First-principles data

compound; space group; case; observed; method; result
Mo3Se5S; -; 2D sheet, isotropic in-plane strain of +1.5%; -; GGA-PBE; "nearest-neighbor distance averaged over all atoms 2.494 Å; vertical distance between the top and bottom atoms 3.358 Å; distance from molybdenum to the closest atom in its first coordination shell 2.421 Å; largest Mo–ligand distance in the first coordination shell 2.557 Å"
Sr3FeNb2O9; P-3m1; -; -; r²SCAN; magnetic moment per atom 0.27 μ_B/atom
PbSnSSe; Pmm2; uniaxially strained by -4.5% along [001]; -; GGA-PBE; theoretical energy band gap 0.00 eV
AlB3Sb4; C2/m; -; -; rVV10; mean density of states in a window of roughly ±0.4 eV centred on EF 0.109 states/eV per atom
CuPt-ordered Ga0.5Al0.5As; -; pressure: 2 GPa; -; r²SCAN; volumetric change -2.518 %
GaAl5N6; P-6m2; -; -; GGA-PBEsol; V/N 10.0 Å³/atom
cubic CsO4Cl; -; +1.2% isotropic strain within the (111) plane; unstrained CsO4Cl (F-43m): volume 21.01 Å³/atom (diffraction); GGA-PBE; V/N 22.3 Å³/atom
theta-TaN; P-6m2; -; -; vdW-DF-cx; minimum optical phonon frequency ω_min at the Γ point (imaginary modes negative) 531.9 cm-1